compound  space group  system  theory  remark  result  lab value
ilmenite-type magnesium metagermanate  R$\bar{3}$, #148  -  DFT (LDA)  -  formation enthalpy -2.40 eV atom⁻¹  MgGeO3 (phase not stated): formation enthalpy = -1208.3 kJ/mol (298 K)
lanthanum yttrium oxide (LaYO$_{3}$)  C2/m, #12  (001) slab, 22.9 Å thick layer  DFT-r2SCAN  -  surface energy γ 0.84 J/m2  -
GeSi (100) surface  Pmma, #51  d$_{slab}$ = 15.8 Å, hydrogen termination  DFT-PBE  -  centre-to-centre vertical distance between the film's highest and lowest atoms other than hydrogen 13.90 Å; closest contact distance among atoms other than hydrogen 2.363 Å  -
BaCa$_{2}$Nb$_{4}$O$_{12}$Sr  I4mm, #107  -  DFT-PBE  -  mass per unit volume 5.346 g/cm3; average nearest-neighbor distance 2.158 Å; lattice parameter a 8.150 Å; unit cell dimension c 8.124 Å; average nearest-neighbor distance around Ba (CN = 12) 2.905 Å; average nearest-neighbor distance around Sr (CN = 12) 2.873 Å  -
GePdTi (10$\bar{1}$0) surface  P$\bar{6}$2m, #189  3.8 Å thick layer  SevenNet-0 (machine-learned potential)  -  surface energy γ 1.45 J/m2  -
lithium calcium silicate (Li$_{2}$CaSiO$_{4}$)  I$\bar{4}$2m, #121  (100) slab, 12.6 Å thick layer  DFT-PBEsol  -  average nearest-neighbor distance 1.793 Å; z$_{max}$ − z$_{min}$ of the slab's atomic positions 11.88 Å; smallest interatomic separation 1.623 Å  -
O$_{5}$ScSiY  C2, #5  V$_{\mathrm{O}}^{×}$ center (site 9 of 10), 32-atom supercell  DFT-r2SCAN  -  avg. 1NN radial relaxation around the defect (+ outward, − inward) -0.197 Å; maximum atomic displacement in the host lattice 0.198 Å  -
O$_{4}$SnTi (100) surface  Pmn2$_{1}$, #31  7.7 Å thick layer  rigid-ion Morse (force field)  -  surface energy γ 2.34 J/m2  -
HfVN2  P-6m2  (11-20) surface, 7.1 Å film  DFT (LDA)  -  calculated energy gap 0.00 eV  -
Sn2Ge2SSe3  Pm  -  rev-vdW-DF2  -  mean spacing of neighbouring layers 11.26 Å  -
silica (SiO$_{2}$)  Pna2$_{1}$, #33  (010) slab, 10.7 Å thick layer  DFT-PBEsol  doubtful: it includes the strain energy of another functional's geometry  surface energy γ 2.01 J/m2  SiO2 (amorphous): mean surface energy = 0.26 J/m² (296 K, total surface energy (enthalpy), heat of solution)
AuCuSn$_{2}$  P$\bar{3}$m1, #164  -  DFT-PBE  -  stiffness matrix element C13 51.57 GPa; stiffness matrix element C33 142.8 GPa; stiffness matrix element C44 35.62 GPa  -
Zn6S5Se  P3m1  As substituting for S (site 3 of 5), 1 in 20  DFT-PBE  doubtful: the moment doesn't fit the electron count, so bands are partly filled on this k-mesh  net spin magnetisation per cell 0.529 μ_B; highest spin magnetic moment among all atomic sites 0.133 μ_B  -
GeSb2SeTe3  R3m  sheet, 1 layer  DFT-HSE06  doubtful  electron affinity (EA) 4.79 eV  -
AgAl$_{2}$Co  P4/mmm, #123  -  DFT-PBEsol  -  lattice parameter a 2.850 Å; unit cell dimension c 6.705 Å  -
GePt$_{2}$Si (100) surface  Pmn2$_{1}$, #31  3.6 Å thick layer  DFT-PBE  doubtful: it includes the strain energy of another functional's geometry  surface energy γ 0.79 J/m2  -
O$_{9}$Pb$_{3}$TiZr$_{2}$  P3m1, #156  -  DFT-PBE  -  lattice parameter a 5.828 Å; unit cell dimension c 7.274 Å; mass per unit volume 7.731 g/cm3; average nearest-neighbor distance 2.087 Å; average nearest-neighbor distance around Pb (CN = 3) 2.478 Å  -
bismuth oxybromide (BiOBr)  -  Sn$_{\mathrm{Bi}}$ center in a sheet, 1/8 substitution  DFT-PBEsol  -  lattice parameter a 3.875 Å; out-of-plane distance between the outermost atoms 5.663 Å; average distance from the impurity site to the 4 nearest atoms 2.199 Å; relative change in area per atom -0.856 %  -
zinc-blende CdTe  F-43m  -  DFT-r2SCAN  -  lattice parameter a 6.558 Å; mass per unit volume 5.654 g/cm3; average nearest-neighbor distance 2.840 Å; average nearest-neighbor distance around Te (CN = 4) 2.840 Å  a = 6.477 Å (sphalerite, 298 K), density = 5.8569 g/cm³ (sphalerite, 298 K, X-ray density)
Al$_{4}$AsP$_{3}$  R3m, #160  Ge$_{\mathrm{As}}$ center, 1/4 substitution  DFT (LDA)  doubtful: it includes the strain energy of another functional's geometry  substitutional energy 1.75 eV  -
Ca2N  R-3m  -  DFT-PBEsol  -  atomic volume 23.2 Å³ per atom  volume = 24.02 Å³/atom (298 K, diffraction)
wolframite nickel tungstate (001) surface  -  7.3 Å thick layer  PET-OMat-S (machine-learned potential)  -  surface energy γ 1.37 J/m2  -
tantalum trialuminide (TaAl$_{3}$)  -  (100)-cut slab, ≈8 Å thick, Al → Cu substitution at the outermost Al sites  PW91  -  density of states within about 0.2 eV of the Fermi energy 0.904 states/eV per atom  -
M-yttrium niobate (010) surface  -  16.4 Å thick layer  DFT-r2SCAN  -  calculated energy gap 3.84 eV  bulk YNbO4 (C2/c): band gap = 4.4 eV (transmittance)
monoclinic aluminum niobate (100) surface  C2/m, #12  17.4 Å thick layer  DFT-PBE  -  electron affinity (EA) 4.65 eV  -
FeO$_{6}$Pb$_{2}$Ta  Fm$\bar{3}$m, #225  Ca$_{\mathrm{Fe}}$ center, 1/4 substitution  DFT-PBEsol  -  lattice parameter a 8.042 Å; average distance from the impurity site to the 6 nearest atoms 2.124 Å; atomic volume change ΔΩ/Ω$_{0}$ 2.437 %  -
C$_{3}$Ge$_{5}$  Pmm2, #25  P$_{\mathrm{C}}$ center (site 2 of 2), 8.33% P doping  DFT-PBEsol  -  lattice parameter a 3.439 Å; b 7.010 Å; unit cell dimension c 4.896 Å; average distance from the impurity site to the 4 nearest atoms 2.308 Å; atomic volume change ΔΩ/Ω$_{0}$ 4.071 %  -
Al$_{2}$CNTi$_{4}$  P$\bar{3}$m1, #164  Fe$_{\mathrm{Al}}$ center, 1/8 substitution  DFT (LDA)  doubtful: it includes the strain energy of another functional's geometry  substitutional energy 2.35 eV  -
GeO$_{8}$SiSn$_{2}$  Immm, #71  -  PBEsol+D3(BJ)  doubtful: it includes the strain energy of another functional's geometry  formation enthalpy -2.01 eV atom⁻¹  -
TiTa3C3  R3m  P substituting for C (site 1 of 3), 8.33% P  DFT (LDA)  -  density of states within about 0.4 eV of the Fermi energy 0.427 states/eV per atom  -
HfN$_{3}$NbZr  I4mm, #107  -  DFT-PBEsol  doubtful  density of states within about 0.4 eV of the Fermi energy 0.325 states/eV per atom  -
β-tin (101) surface  -  5.7 Å thick layer  DFT-PBE  -  average nearest-neighbor distance 2.965 Å; z$_{max}$ − z$_{min}$ of the slab's atomic positions 2.905 Å; smallest interatomic separation 2.965 Å  -